We ran PET-MAD-S 1.6 (machine-learned potential) on trigonal RuCu2Al6 (space group P-3m1) and found that its c44 is 46.57 GPa, its Poisson's ratio (Voigt–Reuss–Hill average) is 0.299, its polycrystalline longitudinal sound velocity is 6.189 km s⁻¹, its transverse wave speed cT in a polycrystalline solid is 3.314 km s⁻¹ and its θD from elastic constants is 435.2 K. We ran r2SCAN+rVV10 on the (110) surface plane of cubic Cs2SiF6 (space group Fm-3m) (9.4 Å thick film) and found that its specific surface energy is 0.26 J/m². When the (101) surface of L10 AuAg (space group P4/mmm) (7.2 Å film) is calculated with PBE, the mean distance to the closest neighbouring atom is 2.916 angstrom, the z_max − z_min of the slab's atomic positions is 4.809 angstrom and the min. internuclear distance is 2.912 angstrom. When Pb substituting for Sc (site 2 of 2) in CdSc2S4 (space group I-4) (1 in 10) is calculated with PBE, the total magnetic moment per cell is 0.998 μ_B and the highest spin moment of any atom is 0.116 μ_B. When the (010) surface plane of monoclinic HfZrO4 (space group Pc) (15.1 Å thick film) is calculated with PBEsol, the CBM depth below vacuum is 3.57 eV. When a neutral Se vacancy (VSe) in a sheet of WSSe (36-atom simulation cell, biaxially strained in-plane by -1%) is calculated with r2SCAN+rVV10 (remark: doubtful), the CBM depth below vacuum is 3.97 eV. In the lab, NaFeO2 (β, Pna21) shows an ordered moment of 4.2 μB (for Fe, 290 K). When O3-NaFeO2 is calculated with HSE06 (remark: not the ground state), the highest spin moment of any atom is 4.080 μ_B. We ran PBEsol on a Mn dopant on a Li site (MnLi) (site 1 of 2) in tetragonal Li2ScInO4 (space group I-4m2) (1 out of 8) (remark: doubtful: the moment doesn't fit the electron count, so bands are partly filled on this k-mesh) and found that its total magnetic moment per cell is 4.867 μ_B and its highest spin moment of any atom is 4.023 μ_B. We ran rev-vdW-DF2 on a neutral Sn vacancy (site 1 of 2) in MgSn3O4 (space group Pmm2) (32-atom cell, from the pure elements) and found that its E_form is 3.13 eV. Experimentally, bulk ZnSnO3 (R-3) has an optical gap of 3.7 eV (at an unstated temperature, by optical absorption). When the (10-11) surface plane of ilmenite-type ZnSnO3 (space group R-3) (8.9 Å thick film) is calculated with PBE0@PBE, the theoretical bandgap energy is 3.48 eV. We ran PBE on tetragonal BaSrTiO4 (space group I4mm) (remark: doubtful) and found that its hole eff. mass (directional harmonic avg.) is 1.772 m0. We ran PBE on K2BiNbO6 (space group Fm-3m) and found that its ΔHf is -1.82 eV per atom. We ran r2SCAN+D4 on the (11-20) surface plane of AlN (6.3 Å thick film) and found that its specific surface energy is 2.70 J/m². We ran LDA on a neutral Ga vacancy (VGa) in tetragonal LiRuGa4 (space group P4/mmm) (24-atom simulation cell) and found that its N(E) within ~0.4 eV of EF is 0.368 states/eV per atom. We ran HSE06@PBE on the (010) surface of CdHgZnTe3 (space group Cm) (6.9 Å film) and found that its ionization potential is 5.61 eV. We ran revPBE+D3(BJ) on rhombohedral BiSbSeTe2 (space group R3m) and found that its average volume per atom is 30.0 Å^3/atom. When orthorhombic Ti3MoN2 (space group Imm2) is calculated with PBEsol, the N(E) within ~0.2 eV of EF is 0.704 states/eV per atom. Measurements on the (110) surface of GaAs (F-43m) find a surface energy of 0.87 J/m² ((110) face, fracture energy, fracture experiments). When the (110) surface plane of GaAs (16.3 Å thick film) is calculated with MS2 (remark: doubtful: it includes the strain energy of another functional's geometry), the specific surface energy is 0.71 J/m². We ran HSE06@PBE on In2GaP3 (space group P3m1) and found that its theoretical bandgap energy is 1.32 eV. When CoNiGeSi (space group Pmc21) is calculated with PBEsol, the average volume per atom is 12.2 Å^3/atom. We ran PBEsol on an isolated sheet of WS2 and found that its ionization potential is 5.75 eV. We ran PBEsol on a Ge dopant on an In site (GeIn) (site 3 of 3) in rhombohedral In3AlO6 (space group R3) (Ge doping level: 16.7%) (remark: doubtful) and found that its total magnetic moment per cell is 0.094 μ_B and its highest spin moment of any atom is 0.019 μ_B. We ran r2SCAN on the (110) surface plane of tetragonal Mg3ZnO4 (space group P4/mmm) (4.2 Å thick film) (remark: doubtful: it includes the strain energy of another functional's geometry) and found that its specific surface energy is 1.02 J/m². When the (010) surface of Na2S (space group Pnma) (6.5 Å film) is calculated with HSE06, the theoretical bandgap energy is 2.68 eV. When In4AlP2As3 (space group R3m) is calculated with PET-OMat-S (machine-learned potential), the average volume per atom is 27.1 Å^3/atom. When the (110) surface plane of c-BP (8.0 Å thick film) is calculated with PBE, the CBM depth below vacuum is 5.13 eV. When Zr3CN (space group R3c) is calculated with optB88-vdW, the average volume per atom is 15.0 Å^3/atom. We ran PW91 on a Sb dopant on a Ge site (SbGe) in alpha-GeTe (space group R3m) (Sb doping level: 25%) and found that its theoretical highest occupied to lowest unoccupied eigenvalue gap is 0.000 eV. When a neutral Al vacancy (VAl) (site 1 of 3) in trigonal GaAlN2 (space group P3m1) (48-atom simulation cell) is calculated with HSE06, the theoretical largest spacing between adjacent energy levels near the Fermi level is 1.066 eV, the theoretical highest occupied to lowest unoccupied eigenvalue gap is 0.861 eV, the total magnetic moment per cell is 3 μ_B and the highest spin moment of any atom is 0.582 μ_B. When In6S7 (space group P21/m) is calculated with PBEsol, the ΔHf is -0.56 eV per atom. When orthorhombic WTiO4 (space group Cmmm) is calculated with PBE, the N(E) within ~0.2 eV of EF is 0.626 states/eV per atom. When rhombohedral ScBi2FeO6 (space group R3) is calculated with HSE06 (remark: not the ground state), the theoretical largest spacing between adjacent energy levels near the Fermi level is 3.490 eV, the theoretical highest occupied to lowest unoccupied eigenvalue gap is 3.490 eV and the highest spin moment of any atom is 3.983 μ_B.